First-principles data

MS2 gives GaAlSb2 (P3m1) a volume per atom of 28.9 Å³/atom.
PET-MAD-S 1.6 (machine-learned potential) predicts that monoclinic WO3 (P2_1/c) (at a pressure of 4 GPa) has a volume per atom of 12.6 Å³/atom. Experiment gives WO3 (P21/c) at ambient pressure a volume of 13.22 Å³/atom (diffraction).
PBEsol gives V3B4 (Immm) a volume per atom of 8.3 Å³/atom. Measurements on V3B4 (Immm) find a volume of 8.62 Å³/atom (295 K, diffraction).
PET-OMat-S (machine-learned potential) gives Ti5RhAl10 (P4mm) a volume per atom of 15.7 Å³/atom.
GFN1-xTB (tight binding) gives Bi2Te3 (R-3m) (ε_biax = +2.4% in the (0001) plane) a volume per atom of 30.6 Å³/atom. As measured, unstrained Bi2Te3 (R-3m) has a volume of 33.87 Å³/atom (diffraction).
PET-OMat-S (machine-learned potential) gives Y2CdSe4 (Fd-3m) (at a pressure of 2 GPa) a volume per atom of 28.3 Å³/atom.
PBEsol predicts that HfTiSi2 (Pmmm) has a volume per atom of 15.6 Å³/atom.
PBE+D3(BJ) predicts that Ga8Se5S3 (P3m1) has a volume per atom of 23.4 Å³/atom.
PET-OMAD-S (machine-learned potential) predicts that CuGaBTe4 (I-4) (-2% [001] uniaxial strain) has a volume per atom of 24.9 Å³/atom.
PET-OMat-S (machine-learned potential) predicts that In2PAs (I-42d) has a volume per atom of 28.0 Å³/atom.
PBE predicts that Ni3Pt (Fm-3m) has a volume per atom of 12.3 Å³/atom.
LDA gives hexagonal Ge2Sb2Te5 a volume per atom of 28.8 Å³/atom.